{"formula": "AsB₃PSb", "sg": "P3m1, #156", "xc": "PBEsol", "transverse speed of sound in a polycrystal [km/s]": 4.770, "elastic Debye temperature [K]": 644.1}
{"formula": "C₃Ta₄Ti₂", "sg": "P31m, #157", "xc": "HSE06", "formation energy [eV per atom]": -0.77}
{"formula": "double perovskite Ba₂O₆SbSc", "lab value": "band gap = 4.2 eV (powder, diffuse reflectance)", "xc": "HSE06", "calculated band gap [eV]": 5.31}
{"formula": "Be₃Cu₅S₆Se₂", "sg": "P3m1, #156", "xc": "PBEsol", "elastic constant C33 [GPa]": 170.8, "elastic constant C44 [GPa]": 27.73, "Poisson's ratio (Hill average)": 0.351, "longitudinal speed of sound in a polycrystal [km/s]": 5.474, "transverse speed of sound in a polycrystal [km/s]": 2.623, "elastic Debye temperature [K]": 345.4}
{"formula": "Sr₂NF (strontium nitride fluoride)", "sg": "R3̄m, #166", "xc": "PET-MAD-S 1.6 (machine-learned potential)", "elastic constant C44 [GPa]": 37.47, "Poisson's ratio (Hill average)": 0.208, "longitudinal speed of sound in a polycrystal [km/s]": 4.981, "transverse speed of sound in a polycrystal [km/s]": 3.023, "elastic Debye temperature [K]": 372.3}
{"formula": "B₂FeLa₂NiRh₄", "sg": "I4/mmm, #139", "xc": "r2SCAN", "density of states within about 0.2 eV of the Fermi level [states/eV per atom]": 0.289, "spin polarisation near the Fermi level [%]": -58.10, "largest spin moment on one atom [μB]": 2.311}
{"formula": "Au3In2Sn", "sg": "R32", "xc": "PET-OMat-S (machine-learned potential)", "formation energy [eV per atom]": -0.13}
{"formula": "AgPt₂Zn", "sg": "Pmmm, #47", "xc": "LDA", "remark": "without LO-TO splitting", "highest zone-center phonon [cm⁻¹]": 221}